Calculated properties

With r²SCAN, we obtain for Zr2O (space group No. 141) a density of 6.89 g/cm³, an energy above competing phases of 79 meV/atom, a cohesive energy of 6.63 eV/atom and a states at Fermi level of 0.33 per eV per atom. With r²SCAN, we obtain for Ta2In2CS2 (space group R-3m) a spin polarisation of the current, negative for the minority spin of 0.00 %, a lowest plasma frequency of any direction of 2.89 eV, a highest plasma frequency of any direction of 6.74 eV, a resistivity times mean free path of 14.0 10⁻¹⁶ Ω m², a resistivity times mean free path, along the best axis of 10.7 10⁻¹⁶ Ω m² and a resistivity times mean free path, along the worst axis of 38.5 10⁻¹⁶ Ω m². Calculations on AgSbTe2 (space group R3m) with r2SCAN+rVV10 yield a density of 6.40 g/cm³, an energy above competing phases of 66 meV/atom and a cohesive energy of 2.79 eV/atom. Measurements on AgSbTe2 (Fm-3m) find a density of 7.12 g/cm³ (composition possibly Ag19Sb29Te52). Calculations on Ca2Cu3Zn8Al6 (space group No. 166) with r²SCAN yield a volume of 15.8 Å³/atom. With r²SCAN, we obtain for AlSbO4 (space group No. 65) an electronic permittivity by r2SCAN of 3.68. Calculations on Al2Re2O9 (space group No. 36) with r²SCAN yield a formation energy of -2.28 eV/atom. Calculations on HoB12 (space group No. 225) with r²SCAN (remark: 4f moments left out) yield a magnetic moment of 0.00 μB/atom. With r²SCAN, we obtain for A-type Dy2O3 a volume of 13.4 Å³/atom. Experimentally, Dy2O3 (Ia-3) has a volume of 15.01 Å³/atom (diffraction). With r²SCAN, we obtain for a (20-21)-oriented MnB4 surface (space group No. 194) a surface energy of 2.53 J/m2. Calculations on TiV2Pt (space group P42/mmc) with r²SCAN yield a formation energy of -0.56 eV/atom. Calculations on Cu2Ge3O8 (space group No. 12) with Boltzmann equation in r2SCAN+U (remark: without scattering by spins) yield a ratio of the best direction's lattice thermal conductivity to the worst's at 300 K by the Boltzmann equation in r2SCAN+U of 1.30, a lattice thermal conductivity in its worst direction at 300 K by the Boltzmann equation in r2SCAN+U of 9.51 W/(m K) and a mean lattice thermal conductivity in r2SCAN+U at 300 K of 11.3 W/(m K). Calculations on WTe2O7 (space group No. 31) with r2SCAN, of the electrons alone, at long wavelengths yield a birefringence of 0.093 and a refractive index of 2.058. With Meep, on r2SCAN+rVV10 with the gap of HSE06, we obtain for Hg3As4O8 (space group P21/c) a wire-grid extinction ratio at 193 nm of 30.4 dB and a wire-grid transmittance at 193 nm of 31 %. Calculations on K3As4OBr2Cl4F7 (space group No. 1) with HSE yield a computed band gap of 4.65 eV. Calculations on a (100)-oriented Nb3CN surface (space group No. 70) with r²SCAN yield a surface energy of 2.02 J/m2. Calculations on Suzuki-type Li6MgCl8 (space group Fm-3m) with HSE yield a formation energy of -1.96 eV/atom. With r2SCAN+rVV10, we obtain for a (01-12)-oriented TiTa2 surface (space group No. 164) a surface energy of 2.78 J/m2. Calculations on MgMo2O7 (space group No. 14) with a calculation of effective masses (r2SCAN on HSE06's structure, without spin-orbit coupling) yield a density-of-states mass of the electrons of 6.15 mₑ, a density-of-states mass of the holes of 18.33 mₑ, a mean hole mass of 14.28 mₑ, an electrons' least distance to the next band, among the states near their edge of 0.00 eV, an electron mass in the lightest direction of 1.55 mₑ and an electron mass in the heaviest direction of 11.62 mₑ. With derived from AMSET without the carriers' screening of phonons (r2SCAN's bands fitted to HSE06's, with spin-orbit coupling), and from the phonons' Boltzmann equation (r2SCAN+rVV10), we obtain for ordered CdSb0.75As0.25 (space group No. 4) (temperature: 300) a peak figure of merit with holes at 600 K for the lattice scaled from 300 K of 1.09. With Boltzmann equation in r2SCAN, we obtain for LiZnGaGeP2S2 (space group No. 81) a share of the lattice thermal conductivity that is tunnelling between modes at 300 K by the Boltzmann equation in r2SCAN of 1.66 % and a mean width of the phonons, as a share of their frequency, in r2SCAN at 300 K of 0.7 %. With r²SCAN, we obtain for a (01-12)-oriented Si3B2C6 surface (space group No. 167) a surface energy of 2.02 J/m2. With r²SCAN, we obtain for Al3Ti4Ta2NbO20 (space group Cm) a magnetic moment of 0.00 μB/atom. Calculations on CaWN2 (space group P63/mmc) with r²SCAN yield a volume of 11.2 Å³/atom. Calculations on AlTa3O6 (space group No. 182) (temperature: 300) with r²SCAN yield a lattice thermal conductivity in its best direction at 300 K by the Boltzmann equation in r2SCAN of 34.65 W/(m K), a mean lattice thermal conductivity with one isotope of each element at 300 K by the Boltzmann equation in r2SCAN of 27.11 W/(m K), a share of the heat-carrying phonons' scattering that is by four-phonon collisions at 300 K by the Boltzmann equation in r2SCAN of 1.7 %, a free path beyond which half of the heat is carried at 300 K by the Boltzmann equation in r2SCAN of 61.5 nm, a lattice thermal conductivity along a at 300 K by the Boltzmann equation in r2SCAN of 34.65 W/(m K) and a lattice thermal conductivity along b at 300 K by the Boltzmann equation in r2SCAN of 34.65 W/(m K). Calculations on TlPbMn2SeBr5 (space group Amm2) with HSEsol yield a computed band gap of 3.50 eV. With r²SCAN, we obtain for Y3Cu2Al7 (space group No. 166) a resistivity at 300 K of a square wire 8 nm wide in r2SCAN, with any correction for spin-orbit coupling of 38.6 μΩ cm, a Drude lifetime of the electrons at 300 K in r2SCAN, with any correction for spin-orbit coupling of 15.4 fs, a phonon-limited resistivity at 77 K by Ziman's formula in r2SCAN, with any correction for spin-orbit coupling of 2.90 μΩ cm, a plasma energy in r2SCAN of 3.81 eV, a rise of the phonon-limited resistivity with temperature at 300 K in r2SCAN, with any correction for spin-orbit coupling of 0.378 % per K and a ratio of the highest to the lowest resistivity by direction in r2SCAN, with any correction for spin-orbit coupling of 1.26. Calculations on Mg4BeSe5 (space group No. 82) with r2SCAN+rVV10 yield a bulk modulus of 56 GPa. With r2SCAN+rVV10, we obtain for a (103)-oriented ZnAlNOF6 surface (space group No. 74) (remark: perhaps lowered by a distortion) a surface energy of 0.47 J/m2. Calculations on SrMg2Pd2 (space group No. 139) with r²SCAN yield a width of the hyperbolic range of photon energy of 0.00 eV, a chroma C* of 9, a lightness L* of 84, a redness a* of 2, a yellowness b* of 9 and a least plasma energy over polarisations of 5.08 eV. With r2SCANh, we obtain for ordered Mg0.5Zn0.5In2GeN4 (space group No. 81) a computed band gap with spin-orbit coupling of 1.62 eV, a density of 6.29 g/cm³ and an energy above competing phases of 38 meV/atom. Calculations on La3Rh6Ir3SiB5 (space group No. 189) with r²SCAN yield a bulk modulus of 212 GPa. Calculations on Hg2In2Se5 (space group No. 5) with r2SCAN+rVV10 yield a density of 6.66 g/cm³, an energy above competing phases of 8 meV/atom and a cohesive energy of 2.75 eV/atom.